Experimentally, undoped AlAgO2 (Pna21) has a band gap of 2.83 eV. With HSE12, we obtain for an Ir-for-Ag substitution in orthorhombic AlAgO₂ (1 of 8 replaced) a calculated widest gap near the Fermi level of 1.970 eV and a calculated gap between filled and empty levels of 1.970 eV.
Calculations on monoclinic Zn₅CdO₆ (Pm) with LDA yield a calculated widest gap near the Fermi level of 0.273 eV and a calculated gap between filled and empty levels of 0.273 eV.
With HSE06, we obtain for K substituting for Cs (8-fold site) in Cs3CdH5 (I4/mcm) (1 in 24) a calculated widest gap near the Fermi level of 3.639 eV and a calculated gap between filled and empty levels of 3.639 eV.
With LDA, we obtain for a Cu-for-Ni substitution in ilmenite TiNiO₃ (dopant: Cu, 12.5%) (remark: not the ground state; doubtful: the moment doesn't fit the electron count, so bands are partly filled on this k-mesh) a calculated widest gap near the Fermi level of 0.563 eV and a calculated gap between filled and empty levels of 0.000 eV.
With HSE06, we obtain for a Zn-for-Ga substitution (next to 4 As) in tetragonal ordered In₀.₂Ga₀.₈P₀.₄As₀.₆ (I4̄m2) (1 of 20 replaced) a calculated widest gap near the Fermi level of 1.328 eV and a calculated gap between filled and empty levels of 0.000 eV.
When undoped CdCu2SiS4 (orthorhombic, Pmn21) is measured, the band gap is 2.45 eV. Calculations on a Zr-for-Cd substitution in wurtz-stannite CdCu₂SiS₄ (1 of 4 replaced) with HSE06 yield a calculated widest gap near the Fermi level of 1.998 eV and a calculated gap between filled and empty levels of 0.428 eV.
With HSE06+D3(BJ), we obtain for a neutral Ga vacancy (site 8 of 8) in Ga8Te3Se3S2 (Cm) (32-atom cell) a calculated widest gap near the Fermi level of 1.131 eV and a calculated gap between filled and empty levels of 0.000 eV.
Calculations on monoclinic Rb₂Se₂O₇ (C2/c) with DSH yield a calculated widest gap near the Fermi level of 8.740 eV and a calculated gap between filled and empty levels of 8.740 eV.
Experiment gives undoped MgSe (zincblende, F-43m) a band gap of 4.0 eV. Calculations on a P-for-Mg substitution in B1 MgSe (1 of 16 replaced) with HSE06 (remark: doubtful) yield a calculated widest gap near the Fermi level of 1.282 eV.
With sX-LDA, we obtain for a neutral Sc vacancy defect (site 1 of 2) in monoclinic ordered ScTa₀.₅Nb₀.₅O₄ (C2) (24-atom supercell) (remark: doubtful) a calculated widest gap near the Fermi level of 1.597 eV.
With HSE06, we obtain for a neutral Ga-on-P antisite (site 6 of 8) in In4Ga3AlP8 (Pm) (32-atom cell) a calculated widest gap near the Fermi level of 0.684 eV and a calculated gap between filled and empty levels of 0.000 eV.
In the lab, undoped Al2Te3 (phase not stated) shows a band gap of 2.5 eV. With HSE06, we obtain for a Pb-for-Al substitution (site 2 of 2) in monoclinic Al₂Te₃ (Cc) (1 of 24 replaced) a calculated widest gap near the Fermi level of 1.535 eV and a calculated gap between filled and empty levels of 0.000 eV.